{"compound": "BaCa₂MgSi₂O₈", "space_group": "P-3, no. 147", "method": "hybrid DFT (HSE06)", "calculated minimum direct band gap [eV]": 7.05, "density [g/cc]": 4.07, "energy relative to competing phases [meV/atom]": 12}
{"compound": "BaZrN₂", "space_group": "P4/nmm, no. 129", "method": "hybrid DFT (HSE06)", "calculated minimum direct band gap [eV]": 2.07, "calculated E_g (with SOC) [eV]": 2.01, "measured": "smallest direct gap = 1.99 eV (298 K, diffuse reflectance), band gap = 1.97 eV (polycrystal, optical absorption edge)"}
{"compound": "Zr3TiO8", "space_group": "I-42m", "method": "hybrid DFT (HSE06)", "calculated minimum direct band gap [eV]": 5.22}
{"compound": "CaAs₂O₆", "space_group": "P-31m, no. 162", "method": "hybrid DFT (HSE06)", "calculated minimum direct band gap [eV]": 6.01}